First-principles data

## LaMo2B2N (I4/mmm)
LAK results
average volume per atom: 14.1 Å^3/atom

## tellurium trioxide (R-3c)
PET-MAD-S 1.6 (machine-learned potential) results
mean phonon thermal conductivity κph at a temperature of 300 K: 60.60 W/(m·K)
κ_lat ⊥ c at 300 K: 52.27 W/(m·K)
c-axis κ_lat at 300 K: 77.27 W/(m·K)
lattice thermal conductivity (κxx + κyy + κzz)/3 at 300 K with one isotope per element: 63.12 W/(m·K)

## SrHfV2O8 (C2/m), -1.5% uniaxial deformation along [001]
HSE06 results
calculated minimum vertical band gap: 4.719 eV

## MoSi2-type Ti2Pd
r2SCAN+SOC results
ΔEf: -0.47 eV per atom

## rhombohedral lanthanum ferrite, under biaxial strain of -2.4% in the (0001) plane
GGA-PBEsol results
density of states N(E) averaged over approximately EF ± 0.2 eV: 0.552 states/eV per atom
spin polarization P close to the Fermi level: -61.71 %
largest local magnetic moment (spin contribution): 2.287 μ_B
measured: unstrained LaFeO3 (Pnma): ordered moment = 4.6 μB (for Fe)

## B5P2As2Sb (R3m)
r²SCAN results
softest optical mode frequency at q = 0 (negative if unstable): 90.38 cm^-1
mean phonon thermal conductivity κph at a temperature of 300 K: 191.6 W/(m·K)
κ_lat ⊥ c at 300 K: 249.8 W/(m·K)
lattice thermal conductivity (κxx + κyy + κzz)/3 at 300 K with one isotope per element: 218.7 W/(m·K)

## BaZnTe2O7 (Ama2), -1% biaxial strain in the (001) plane
MACE-MPA-0 (machine-learned potential) results
softest optical mode frequency at q = 0 (negative if unstable): 49.83 cm^-1

## Ba2LaRuO6 (P-1)
MS-B86bl results
remark: not the ground state
largest local magnetic moment (spin contribution): 2.037 μ_B
measured: ordered moment = 1.96 μB (powder, for Ru, neutron diffraction)